Calculated properties

* ζ-vanadium pentoxide (C2/m): r²SCAN+rVV10 formation energy -2.48 eV/atom; vs measured: V2O5 (Pmmn): formation enthalpy = -1600 kJ/mol, or -2.3 eV/atom (298 K)
* CsCl-type LuCd: DFT-r2SCAN net magnetic moment 0.00 μB/atom
* LiNiAs (Pnma): DFT-r2SCAN net magnetic moment 0.00 μB/atom
* cubic Fe3AlH (Pm-3m): DFT-r2SCAN energy above competing phases 26 meV/atom, states at Fermi level 0.45 per eV per atom
* PbHfF6 (Cmme): DFT-r2SCAN electronic permittivity 2.84, lowest optical vibration at Γ -34 cm⁻¹, highest vibration at Γ, with the longitudinal shift 571 cm⁻¹
* hexagonal LiSr(CO3)F (P-6): r²SCAN, of the electrons alone, at long wavelengths refractive index 1.586, birefringence 0.109
* trigonal HgAsO3 (P-31m): r²SCAN+rVV10 hole mass in the heaviest direction 1.83 mₑ, holes' distance to the next band at their edge 0.97 eV, electrons' least distance to the next band, among the states near their edge 3.61 eV, holes' least distance to the next band, among the states near their edge 0.79 eV, distance from the electrons' edge to the other spin's 0.00 eV, distance from the holes' edge to the other spin's 0.00 eV
* tetragonal LiNi2P2 (I4/mmm): DFT-PBEsol volume 12.6 Å³/atom; vs measured: volume = 13.04 Å³/atom (diffraction)
* NiSi3P3 (Imm2): PBEsol, at 300 K with vibrations volume at 300 K with vibrations by PBEsol 17.53 Å³ per atom
* trigonal Hf2In3C (P-3m1): r²SCAN+rVV10 net magnetic moment 0.00 μB/atom
* trigonal Be4Al2B3 (P-3m1): a learned potential, which relaxed it where DFT didn't volume, as a learned potential alone relaxes it 9.54 Å³ per atom, formation energy, as a learned potential alone relaxes it 0.006 eV per atom, energy above rivals, as a learned potential alone relaxes it 92 meV per atom
* tetragonal Zr2Si2SbTe (P4mm): DFT-r2SCAN net magnetic moment 0.00 μB/atom
* rhombohedral LiMg2O2 (R-3m): r²SCAN+rVV10 width of the clear window above the lowest plasmon 0.21 eV, width of the hyperbolic range of photon energy 0.48 eV, chroma C* 20, lightness L* 71, redness a* -1, yellowness b* 20
* hexagonal Pt3CdAl2 (P6/mmm): DFT-r2SCAN formation energy -0.78 eV/atom
* orthorhombic Li5OBr3 (Immm): DFT-r2SCAN net magnetic moment 0.00 μB/atom
* trigonal Pd2AgH2 (P-3m1): DFT-r2SCAN net magnetic moment 0.00 μB/atom